{"formula": "BaAuAl3", "sg": "I4mm", "xc": "r2SCAN", "mean Bader charge on barium atoms [e]": 1.20, "mean Bader charge on gold atoms [e]": -2.48, "mean Bader charge on aluminum atoms [e]": 0.43}
{"formula": "SrLaCuGe3 (strontium lanthanum copper germanide)", "sg": "#69", "xc": "r2SCAN", "modulus of rigidity (G) [GPa]": 49.4, "Young's modulus E [GPa]": 120, "Poisson's ratio (μ)": 0.21, "density ρ [g/cm3]": 6.08, "bulk modulus (K) [GPa]": 68.8, "universal elastic anisotropy index": 0.10}
{"formula": "B2Nb2Ru5Sb", "sg": "#127", "xc": "r2SCAN", "Nb 4d PDOS at EF (states/eV/Nb atom)": 0.41, "Ru 4d PDOS at EF (states/eV/Ru atom)": 0.18, "B 2p PDOS at EF (states/eV/B atom)": 0.045, "Sb 5s PDOS at EF (states/eV/Sb atom)": 0.007, "Sb 5p PDOS at EF (states/eV/Sb atom)": 0.024}
{"formula": "NbV2Si6 (niobium vanadium silicide)", "sg": "#21", "xc": "r2SCAN", "elastic stiffness C11 [GPa]": 370, "elastic stiffness C12 [GPa]": 61.0, "elastic stiffness C13 [GPa]": 86.3, "elastic stiffness C22 [GPa]": 397, "elastic stiffness C23 [GPa]": 75.6, "elastic stiffness C33 [GPa]": 461}
{"formula": "C18H13Cl2NO3", "sg": "#2", "xc": "r2SCAN", "electronic band gap at the r2SCAN level without SOC [eV]": 2.92}
{"formula": "EuIr2Si2", "sg": "I4/mmm", "xc": "r2SCAN", "real part of the dielectric function at 633 nm": 1.7, "imaginary part of the relative permittivity at 633 nm": 14}
{"formula": "Ba3PBr2", "sg": "Fddd", "xc": "r²SCAN+rVV10", "D(EF) [per eV per atom]": 0.37}
{"formula": "Ba2Ag5Zn3", "sg": "P-4m2", "xc": "r2SCAN", "modulus of rigidity (G) [GPa]": 13.9, "Young's modulus E [GPa]": 38.3, "Poisson's ratio (μ)": 0.38, "density ρ [g/cm3]": 7.11, "bulk modulus (K) [GPa]": 51.4, "universal elastic anisotropy index": 1.7}
{"formula": "PtSn5Se4", "sg": "I4/mmm", "xc": "r²SCAN+rVV10", "D(EF) [per eV per atom]": 0.24}
{"formula": "CaAg2S2", "sg": "P-3m1", "xc": "r2SCAN", "first-neighbor distance r(Ag–S) [Å]": 2.64, "first-neighbor distance r(Ca–S) [Å]": 2.86}
{"formula": "CoPd7 intermetallic", "sg": "#225", "xc": "r2SCAN", "log-log slope of magnetic moment versus volume": 0.37, "bulk modulus (K) [GPa]": 181}
{"formula": "Li3YAc2Se6 (lithium yttrium actinium selenide)", "sg": "#12", "xc": "HSE06", "calculated energy band gap [eV]": 2.5}
{"formula": "K", "sg": "#63", "experimental value": "K (Im-3m): volume 72.23 Å³/atom (78 K, diffraction)", "xc": "r2SCAN", "average volume per atom [Å^3/atom]": 77}
{"formula": "Zr4SnN3 (zirconium tin nitride)", "sg": "#194", "xc": "r2SCAN", "density of states at the Fermi level with spin-orbit coupling [per eV per atom]": 0.36}
{"formula": "C11H10O3N2S", "sg": "Cm", "xc": "r²SCAN+rVV10", "electron m* at 22° relative to the c axis [m_e]": 7.8, "electron effective mass along b [m_e]": 12, "conduction-band effective mass along the [101] axis [m_e]": 25}
{"formula": "Sr5PbP2 (strontium lead phosphide)", "sg": "#140", "xc": "r²SCAN+rVV10", "calculated energy band gap [eV]": 0.0}